Relaxed structures from a DFT study of Te on Se's site in Bi2Se3 (R-3m)

They can include metastable forms and reference structures, such as a clean host or a free molecule. Learned potentials proposed many of the starting structures, and made any amorphous part.

A periodic cell (Bi20Se29Te), relaxed in r2SCAN+rVV10:
50
Lattice="-10.3616 3.5894 0 -4.1447 -4.7858 -9.76 -6.217 -5.9823 9.76" pbc="T T T"
Bi -12.378 -2.42 -7.764
Bi -8.267 -2.394 -7.841
Se -14.5 -3.587 -6.266
Se -10.277 -3.621 -6.251
Se -6.213 -3.561 -6.259
Se -12.403 0.017 -6.256
Se -16.512 -4.756 -3.516
Se -12.437 -4.807 -3.463
Se -8.283 -4.808 -3.468
Se -10.377 -1.294 -3.525
Se -14.509 -1.202 -3.469
Se -6.229 -1.209 -3.477
Bi -18.606 -5.953 -2.008
Bi -10.376 1.142 -2.011
Bi -14.508 -5.979 -1.918
Bi -10.357 -5.994 -1.919
Bi -6.211 -5.977 -1.919
Bi -12.441 -2.401 -1.922
Bi -8.294 -2.4 -1.931
Bi -4.148 -2.384 -1.924
Te -10.362 -10.764 -0.002
Se -16.594 -7.184 -0.001
Se -12.415 -7.188 0.003
Se -8.293 -7.194 -0.001
Se -14.503 -3.596 0.004
Se -10.362 -3.587 -0.001
Se -6.218 -3.586 -0.011
Se -12.431 0.021 -0.005
Se -8.307 0.018 -0.01
Se -4.131 0.011 -0.01
Bi -16.574 -4.795 1.916
Bi -12.429 -4.775 1.923
Bi -8.282 -4.774 1.917
Bi -14.512 -1.201 1.916
Bi -10.367 -1.191 1.912
Bi -6.213 -1.197 1.914
Bi -10.346 -8.315 2.007
Bi -2.113 -1.221 2
Se -14.496 -5.968 3.47
Se -6.214 -5.975 3.463
Se -10.346 -5.882 3.52
Se -12.439 -2.368 3.466
Se -8.285 -2.367 3.459
Se -4.209 -2.421 3.509
Se -8.321 -7.191 6.248
Se -10.445 -3.557 6.24
Se -14.511 -3.613 6.251
Se -6.223 -3.582 6.256
Bi -12.457 -4.783 7.834
Bi -8.351 -4.754 7.753

A periodic cell (Bi20Se29Te, charge +2), relaxed in r2SCAN+rVV10:
50
Lattice="-10.3616 3.5894 0 -4.1447 -4.7858 -9.76 -6.217 -5.9823 9.76" pbc="T T T"
Bi -12.383 -2.356 -7.833
Bi -8.223 -2.384 -7.768
Se -10.467 -3.557 -6.301
Se -14.496 -3.548 -6.305
Se -12.394 0.019 -6.262
Se -6.173 -3.602 -6.235
Se -16.309 -4.666 -3.627
Se -10.374 -1.249 -3.56
Se -12.295 -4.826 -3.464
Se -8.334 -4.839 -3.462
Se -6.248 -1.258 -3.511
Se -14.492 -1.201 -3.508
Bi -10.435 1.206 -2.112
Bi -18.065 -6.053 -2.017
Bi -14.347 -5.923 -1.951
Bi -12.411 -2.38 -1.953
Bi -8.327 -2.411 -1.96
Bi -6.186 -5.948 -1.947
Bi -4.207 -2.467 -1.93
Bi -10.305 -5.947 -1.715
Se -16.449 -7.219 0.032
Se -8.195 -7.213 0.032
Se -14.49 -3.583 -0.01
Se -10.362 -3.624 -0.002
Se -6.27 -3.585 -0.001
Se -12.386 0.018 -0.033
Se -8.365 0.021 -0.037
Se -4.256 -0.032 0.032
Se -12.477 -7.202 0.056
Bi -14.492 -1.19 1.853
Bi -6.333 -1.209 1.906
Bi -2.107 -1.176 1.939
Bi -10.314 -8.262 2.034
Bi -16.52 -4.764 1.965
Bi -12.449 -4.788 1.956
Bi -8.251 -4.792 1.959
Bi -10.379 -1.169 1.965
Se -4.11 -2.326 3.438
Se -14.466 -5.99 3.532
Se -10.356 -5.898 3.548
Se -6.16 -5.927 3.5
Se -8.285 -2.407 3.541
Se -12.465 -2.337 3.455
Se -8.46 -7.227 6.185
Se -14.483 -3.621 6.182
Se -10.651 -3.482 6.154
Se -6.22 -4.088 7.041
Bi -8.89 -4.869 7.722
Bi -12.596 -4.871 7.801
Te -6.221 -5.581 9.265

A periodic cell (Bi20Se29Te), relaxed in r2SCAN+rVV10:
50
Lattice="-10.3616 3.5894 0 -4.1447 -4.7858 -9.76 -6.217 -5.9823 9.76" pbc="T T T"
Bi -12.427 -2.391 -7.841
Bi -8.297 -2.381 -7.837
Se -14.498 -3.587 -6.296
Se -10.363 -3.579 -6.29
Se -6.238 -3.576 -6.297
Se -12.404 0.021 -6.295
Te -14.508 -1.215 -3.724
Se -16.6 -4.813 -3.468
Se -12.432 -4.815 -3.476
Se -8.306 -4.804 -3.472
Se -10.343 -1.214 -3.475
Se -6.223 -1.194 -3.472
Bi -18.668 -5.991 -1.917
Bi -14.513 -5.981 -1.921
Bi -10.364 -5.991 -1.917
Bi -6.251 -6.004 -1.922
Bi -12.397 -2.417 -1.928
Bi -8.279 -2.396 -1.915
Bi -4.148 -2.356 -1.92
Bi -10.367 1.195 -1.924
Se -16.588 -7.17 -0.004
Se -12.437 -7.175 0.012
Se -8.31 -7.197 0.015
Se -14.491 -3.579 -0.008
Se -10.33 -3.605 0.01
Se -6.203 -3.593 -0.004
Se -12.432 0 -0.01
Se -8.283 0.004 -0.004
Se -4.146 0.03 0.01
Se -0.01 -0.004 0.004
Bi -10.361 -8.372 1.926
Bi -16.558 -4.771 1.918
Bi -12.427 -4.783 1.927
Bi -8.277 -4.787 1.929
Bi -14.496 -1.194 1.922
Bi -10.353 -1.205 1.911
Bi -6.214 -1.2 1.92
Bi -2.075 -1.202 1.913
Se -10.35 -5.967 3.475
Se -6.192 -5.968 3.479
Se -14.494 -5.95 3.478
Se -12.416 -2.375 3.471
Se -8.282 -2.381 3.471
Se -4.141 -2.379 3.472
Se -8.292 -7.172 6.292
Se -14.517 -3.599 6.283
Se -10.366 -3.591 6.288
Se -6.227 -3.602 6.284
Bi -12.442 -4.773 7.834
Bi -8.293 -4.772 7.841

A periodic cell (Bi20Se29Te, charge +2), relaxed in r2SCAN+rVV10:
50
Lattice="-10.3616 3.5894 0 -4.1447 -4.7858 -9.76 -6.217 -5.9823 9.76" pbc="T T T"
Bi -8.417 -2.365 -7.897
Bi -12.462 -2.399 -7.826
Se -6.304 -3.486 -6.502
Se -14.522 -3.581 -6.291
Se -10.311 -3.571 -6.268
Se -12.475 -0.047 -6.214
Te -4.804 -4.673 -3.829
Se -7.404 -4.659 -3.625
Se -12.433 -4.828 -3.462
Se -6.207 -1.052 -3.468
Se -16.602 -4.797 -3.427
Se -10.347 -1.273 -3.446
Bi -18.722 -6.028 -1.956
Bi -14.549 -6.018 -1.952
Bi -10.465 -6.125 -1.911
Bi -8.153 -2.318 -1.918
Bi -4.197 -2.305 -1.893
Bi -10.387 1.164 -1.936
Bi -12.299 -2.503 -1.818
Bi -6.182 -6.221 -1.566
Se -12.289 -7.12 -0.114
Se -10.416 -3.565 -0.085
Se -8.326 -7.206 0.041
Se -16.66 -7.086 -0.01
Se -6.206 -3.592 0.044
Se -12.472 -0.021 -0.016
Se -8.299 -0.029 -0.018
Se -4.163 0.034 -0.025
Se -10.367 3.564 -0.003
Se -14.437 -3.682 0.128
Bi -10.322 -8.382 1.92
Bi -10.359 -1.187 1.926
Bi -6.21 -1.224 1.943
Bi -2.094 -1.213 1.861
Bi -16.558 -4.813 2.032
Bi -8.243 -4.799 2.02
Bi -14.477 -1.187 1.979
Bi -12.394 -4.782 2.055
Se -14.491 -6.001 3.532
Se -10.311 -6.003 3.533
Se -6.226 -5.953 3.542
Se -12.404 -2.363 3.538
Se -8.291 -2.367 3.495
Se -4.132 -2.371 3.497
Se -14.557 -3.606 6.243
Se -10.387 -3.596 6.247
Se -6.281 -3.624 6.227
Se -8.325 -7.23 6.259
Bi -8.331 -4.843 7.778
Bi -12.47 -4.69 7.831

A periodic cell (Bi38Se56Te), relaxed in r2SCAN+rVV10:
95
Lattice="-4.1447 9.5717 -9.76 -14.5063 3.5894 0 -4.1447 11.9646 9.76" pbc="T T T"
Se -4.15 9.571 -9.759
Bi -16.575 11.961 -7.835
Bi -12.44 11.967 -7.82
Bi -8.306 11.969 -7.843
Se -4.151 7.151 -6.29
Se -14.51 10.782 -6.263
Se -10.364 10.771 -6.27
Se -6.243 10.777 -6.292
Se -16.569 14.369 -6.284
Se -12.424 14.362 -6.266
Se -8.288 14.357 -6.274
Te -4.135 9.574 -3.709
Se -10.368 5.981 -3.49
Se -6.23 5.97 -3.489
Se -16.561 9.559 -3.486
Se -12.43 9.57 -3.489
Se -8.303 9.562 -3.489
Se -14.48 13.157 -3.484
Se -10.352 13.158 -3.491
Se -6.216 13.179 -3.485
Se -16.567 16.773 -3.484
Se -12.428 16.75 -3.492
Se -8.286 16.755 -3.491
Bi -12.433 4.784 -1.931
Bi -8.296 4.78 -1.933
Bi -4.144 4.789 -1.933
Bi -14.496 8.368 -1.928
Bi -10.366 8.374 -1.929
Bi -6.251 8.355 -1.925
Bi -16.53 11.943 -1.921
Bi -12.415 11.963 -1.928
Bi -8.281 11.962 -1.929
Bi -18.643 15.604 -1.922
Bi -14.499 15.558 -1.928
Bi -10.357 15.554 -1.938
Bi -6.216 15.568 -1.931
Bi -12.431 19.145 -1.938
Bi -8.287 19.149 -1.933
Bi -16.57 19.161 -1.927
Se -10.368 3.587 0.006
Se -6.225 3.596 -0.008
Se -2.074 3.591 -0.004
Se -12.433 7.172 0.011
Se -8.304 7.167 0.011
Se -4.139 7.179 -0.006
Se -14.473 10.75 0.018
Se -10.35 10.762 0.006
Se -6.209 10.766 -0.006
Se -8.288 14.345 -0.009
Se -16.573 14.359 -0.004
Se -12.429 14.359 -0.001
Se -14.503 17.949 -0.001
Se -10.364 17.945 -0.005
Se -18.649 17.982 0.019
Se -20.722 21.545 0.004
Se -16.579 21.548 0.007
Se -12.437 21.535 -0.004
Bi -14.508 5.987 1.922
Bi -10.348 5.989 1.931
Bi -6.213 5.984 1.933
Bi -16.578 9.571 1.933
Bi -12.429 9.567 1.945
Bi -8.283 9.57 1.935
Bi -4.142 9.568 1.924
Bi -14.505 13.158 1.932
Bi -10.363 13.154 1.935
Bi -6.215 13.155 1.931
Bi -16.579 16.748 1.931
Bi -12.437 16.747 1.934
Bi -8.292 16.733 1.917
Bi -18.652 20.341 1.943
Bi -14.513 20.34 1.936
Bi -10.372 20.333 1.921
Se -14.507 8.372 3.491
Se -10.345 8.375 3.497
Se -6.207 8.376 3.489
Se -16.577 11.965 3.487
Se -12.433 11.967 3.495
Se -8.285 11.965 3.49
Se -18.649 15.551 3.486
Se -14.509 15.552 3.489
Se -10.362 15.55 3.486
Se -6.222 15.55 3.488
Se -16.579 19.142 3.494
Se -12.439 19.143 3.487
Se -14.503 10.773 6.271
Se -10.359 10.774 6.268
Se -6.214 10.769 6.267
Se -16.577 14.358 6.269
Se -12.436 14.356 6.267
Se -8.289 14.359 6.269
Se -18.648 17.944 6.269
Bi -14.504 13.164 7.829
Bi -10.361 13.167 7.825
Bi -6.216 13.163 7.824

A periodic cell (Bi20Se29Te), relaxed in HSE06:
50
Lattice="-10.3616 3.5894 0 -4.1447 -4.7858 -9.76 -6.217 -5.9823 9.76" pbc="T T T"
Bi -12.425 -2.395 -7.85
Bi -8.295 -2.385 -7.847
Se -14.498 -3.593 -6.325
Se -10.363 -3.585 -6.321
Se -6.237 -3.579 -6.327
Se -12.405 0.016 -6.325
Te -14.509 -1.21 -3.693
Se -16.6 -4.807 -3.438
Se -12.431 -4.809 -3.446
Se -8.306 -4.8 -3.443
Se -10.343 -1.209 -3.445
Se -6.223 -1.188 -3.442
Bi -18.67 -5.989 -1.908
Bi -14.515 -5.977 -1.912
Bi -10.367 -5.988 -1.907
Bi -6.253 -6 -1.912
Bi -12.398 -2.413 -1.919
Bi -8.281 -2.393 -1.906
Bi -4.149 -2.352 -1.911
Bi -10.369 1.198 -1.914
Se -16.588 -7.169 -0.004
Se -12.437 -7.174 0.012
Se -8.31 -7.198 0.015
Se -14.491 -3.579 -0.009
Se -10.33 -3.605 0.01
Se -6.203 -3.593 -0.004
Se -12.432 0 -0.01
Se -8.283 0.003 -0.004
Se -4.146 0.029 0.01
Se -0.01 -0.004 0.004
Bi -10.358 -8.375 1.916
Bi -16.556 -4.775 1.908
Bi -12.425 -4.785 1.917
Bi -8.275 -4.791 1.92
Bi -14.494 -1.198 1.912
Bi -10.351 -1.208 1.901
Bi -6.212 -1.204 1.911
Bi -2.073 -1.205 1.904
Se -14.493 -5.956 3.448
Se -10.351 -5.972 3.446
Se -6.192 -5.973 3.449
Se -12.416 -2.379 3.442
Se -8.283 -2.387 3.441
Se -4.141 -2.385 3.441
Se -8.292 -7.166 6.322
Se -14.517 -3.595 6.313
Se -10.366 -3.586 6.318
Se -6.227 -3.597 6.314
Bi -12.444 -4.769 7.844
Bi -8.295 -4.768 7.851

A periodic cell (Bi20Se29Te, charge +2), relaxed in HSE06:
50
Lattice="-10.3616 3.5894 0 -4.1447 -4.7858 -9.76 -6.217 -5.9823 9.76" pbc="T T T"
Bi -8.406 -2.379 -7.894
Bi -12.464 -2.389 -7.839
Se -6.295 -3.501 -6.51
Se -14.515 -3.571 -6.322
Se -10.31 -3.562 -6.319
Se -12.475 -0.047 -6.253
Te -4.824 -4.651 -3.821
Se -7.38 -4.632 -3.609
Se -16.603 -4.79 -3.389
Se -12.442 -4.837 -3.421
Se -10.339 -1.269 -3.405
Se -6.206 -1.054 -3.43
Bi -10.488 -6.148 -1.903
Bi -18.716 -6.029 -1.936
Bi -14.561 -6.013 -1.938
Bi -8.146 -2.302 -1.899
Bi -4.202 -2.304 -1.88
Bi -10.393 1.168 -1.92
Bi -12.275 -2.515 -1.798
Bi -6.186 -6.21 -1.564
Se -12.286 -7.119 -0.118
Se -10.422 -3.564 -0.092
Se -8.323 -7.206 0.037
Se -16.655 -7.088 -0.008
Se -6.205 -3.587 0.043
Se -12.473 -0.019 -0.015
Se -8.302 -0.034 -0.019
Se -4.162 0.025 -0.02
Se -10.367 3.561 -0.001
Se -14.443 -3.674 0.122
Bi -10.323 -8.387 1.911
Bi -10.358 -1.179 1.921
Bi -6.205 -1.234 1.935
Bi -2.089 -1.216 1.851
Bi -16.558 -4.822 2.011
Bi -12.4 -4.777 2.04
Bi -8.239 -4.807 2.013
Bi -14.473 -1.186 1.962
Se -14.491 -5.995 3.494
Se -10.314 -6.004 3.496
Se -6.228 -5.952 3.504
Se -12.406 -2.367 3.501
Se -8.289 -2.372 3.46
Se -4.129 -2.376 3.46
Se -8.334 -7.227 6.293
Se -14.559 -3.605 6.284
Se -10.389 -3.596 6.287
Se -6.29 -3.644 6.258
Bi -8.336 -4.846 7.793
Bi -12.471 -4.689 7.846

A periodic cell (Bi20Se29Te), relaxed in DD-RSH-CAM:
50
Lattice="-10.3616 3.5894 0 -4.1447 -4.7858 -9.76 -6.217 -5.9823 9.76" pbc="T T T"
Bi -12.425 -2.395 -7.844
Bi -8.295 -2.384 -7.841
Se -14.498 -3.591 -6.309
Se -10.362 -3.583 -6.304
Se -6.237 -3.578 -6.31
Se -12.404 0.017 -6.308
Te -14.509 -1.211 -3.71
Se -16.601 -4.809 -3.454
Se -12.432 -4.811 -3.463
Se -8.307 -4.801 -3.459
Se -10.343 -1.21 -3.462
Se -6.223 -1.19 -3.458
Bi -18.67 -5.989 -1.915
Bi -14.515 -5.977 -1.918
Bi -10.367 -5.988 -1.914
Bi -6.253 -6.001 -1.918
Bi -12.398 -2.414 -1.926
Bi -8.281 -2.393 -1.913
Bi -4.15 -2.352 -1.917
Bi -10.369 1.198 -1.921
Se -16.588 -7.169 -0.004
Se -12.437 -7.174 0.012
Se -8.31 -7.197 0.015
Se -14.491 -3.579 -0.009
Se -10.33 -3.605 0.01
Se -6.203 -3.593 -0.004
Se -12.432 0 -0.01
Se -8.283 0.003 -0.004
Se -4.146 0.029 0.01
Se -0.01 -0.004 0.004
Bi -10.358 -8.375 1.923
Bi -16.556 -4.774 1.915
Bi -12.425 -4.785 1.924
Bi -8.275 -4.791 1.926
Bi -14.494 -1.198 1.918
Bi -10.351 -1.208 1.908
Bi -6.212 -1.204 1.917
Bi -2.073 -1.205 1.911
Se -14.493 -5.954 3.464
Se -10.35 -5.971 3.462
Se -6.192 -5.972 3.466
Se -12.415 -2.378 3.458
Se -8.282 -2.385 3.458
Se -4.14 -2.384 3.458
Se -8.292 -7.168 6.306
Se -14.518 -3.596 6.296
Se -10.367 -3.587 6.301
Se -6.227 -3.598 6.297
Bi -12.444 -4.769 7.838
Bi -8.295 -4.768 7.844

A periodic cell (Bi20Se29Te, charge +2), relaxed in DD-RSH-CAM:
50
Lattice="-10.3616 3.5894 0 -4.1447 -4.7858 -9.76 -6.217 -5.9823 9.76" pbc="T T T"
Bi -8.397 -2.369 -7.894
Bi -12.468 -2.395 -7.835
Se -6.297 -3.499 -6.506
Se -14.518 -3.567 -6.315
Se -10.308 -3.561 -6.325
Se -12.484 -0.049 -6.244
Te -4.817 -4.657 -3.848
Se -7.375 -4.63 -3.613
Se -16.6 -4.791 -3.39
Se -12.438 -4.832 -3.427
Se -10.343 -1.274 -3.407
Se -6.211 -1.073 -3.447
Bi -10.488 -6.143 -1.899
Bi -18.723 -6.026 -1.944
Bi -14.55 -6.015 -1.942
Bi -8.15 -2.309 -1.9
Bi -4.208 -2.304 -1.881
Bi -10.39 1.17 -1.925
Bi -12.285 -2.512 -1.801
Bi -6.188 -6.211 -1.555
Se -12.29 -7.118 -0.113
Se -10.419 -3.565 -0.09
Se -8.334 -7.207 0.044
Se -16.654 -7.091 -0.008
Se -6.208 -3.591 0.044
Se -12.473 -0.019 -0.019
Se -8.3 -0.032 -0.016
Se -4.16 0.032 -0.021
Se -10.365 3.559 -0.001
Se -14.438 -3.677 0.126
Bi -10.332 -8.389 1.912
Bi -10.357 -1.18 1.924
Bi -6.205 -1.234 1.938
Bi -2.088 -1.214 1.853
Bi -16.558 -4.816 2.024
Bi -12.394 -4.784 2.044
Bi -8.241 -4.801 2.012
Bi -14.475 -1.186 1.967
Se -14.488 -5.992 3.506
Se -10.306 -6.004 3.506
Se -6.228 -5.946 3.517
Se -12.405 -2.368 3.505
Se -8.286 -2.371 3.47
Se -4.127 -2.375 3.464
Se -6.286 -3.635 6.242
Se -8.338 -7.228 6.286
Se -14.562 -3.604 6.271
Se -10.386 -3.599 6.28
Bi -8.327 -4.836 7.794
Bi -12.474 -4.701 7.835
